Within r2SCAN meta-GGA, PbCs2I4 [C2/m, No. 12] is found to have a calculated VBM–CBM gap of 2.84 eV.
Within r2SCAN0, In7P2AsSb4 [R3m, No. 160] is found to have a calculated VBM–CBM gap of 0.56 eV.
Ni8Pd [I4/mmm, No. 139] was studied in optB88-vdW, where its calculated VBM–CBM gap equals 0.00 eV.
AgCuFr2S4 [Amm2, No. 38] was studied in HSE06 hybrid DFT, where its E_form equals -0.51 eV per atom.
In experiments on unstrained SrO (Fm-3m), the volume is 17.19 Å³/atom (298 K, diffraction). B1 strontia ([111] axis strained uniaxially by -1.6%) was studied in rigid-ion Morse (force field), where its volume equals 16.9 Å³ per atom.
Al6P5As [P3m1] (at 1 GPa) was studied in r2SCAN meta-GGA (remark: without LO-TO splitting), where its maximum zone-center phonon frequency (no LO-TO splitting) equals 490 cm⁻¹.
ordered Ba2.5Ca1.5Cd [P1, No. 1] was studied in MACE-MPA-0 (machine-learned potential), where its G_Hill equals 6.82 GPa, its VRH Young's modulus equals 17.47 GPa, its maximum phonon frequency at Γ (simulation cell) equals 111.8 cm⁻¹, its alloy formation enthalpy from the I4/m parent compounds Ca4Cd and Ba4Cd equals 25.75 meV/atom, its Poisson's ratio νH in the Hill approximation equals 0.280 and its longitudinal sound velocity vl (polycrystalline) equals 2.463 km/s.
Within GFN1-xTB (tight binding), Al4PAs2Sb [R3m, No. 160] (remark: without LO-TO splitting) is found to have a maximum zone-center phonon frequency (no LO-TO splitting) of 456 cm⁻¹.
Within r2SCAN meta-GGA, GaIn3Sb3As [Pmm2] is found to have a lowest zone-center optical phonon frequency (negative if imaginary) of 38.62 cm⁻¹.
Hf2CuNi [Amm2] was studied in DFT-LDA, where its calculated VBM–CBM gap equals 0.00 eV.
Within DFT (PBEsol), YKFr2Cl6 [Fm-3m, No. 225] is found to have an electron effective mass m* of 0.38 mₑ.
Within DFT (PBEsol), AlTl2LiCl6 [Fm-3m, No. 225] (remark: doubtful) is found to have a directionally averaged hole effective mass (harmonic mean) of 1.111 mₑ.
BiSnHgAs [I2_12_12_1, No. 24] was studied in rSCAN (remark: doubtful: it includes the strain energy of another functional's geometry), where its E_form equals 0.06 eV per atom.
Experiment gives TiNi (P21/m) a = 2.885, b = 4.12, c = 4.622 Å (powder, X-ray diffraction, on the paper's own axes) and a density of 6.45 g/cm³ (low-temperature phase, Nitinol, near-equiatomic). Within r2SCAN meta-GGA, monoclinic TiNi is found to have a lattice parameter a of 2.907 Å, a lattice constant b of 3.973 Å, a length of lattice vector c of 4.901 Å, a density of 6.543 g cm⁻³, a mean nearest-neighbour distance of 2.518 Å and a cell angle beta (conventional cell) of 107.1 deg.
Mg3HgSe3Te [P3m1, No. 156] (biaxial ε∥ = +1.2%, (11-20) plane) was studied in r2SCAN+D3(BJ)-ATM, where its volume equals 28.5 Å³ per atom.
Within r2SCAN meta-GGA, CdSbP [I2_12_12_1, No. 24] (keeping the CdAsP lattice) is found to have a mean nearest-neighbour distance of 2.521 Å and a mean distance d_avg of the 2 nearest atoms from the Sb site of 2.512 Å.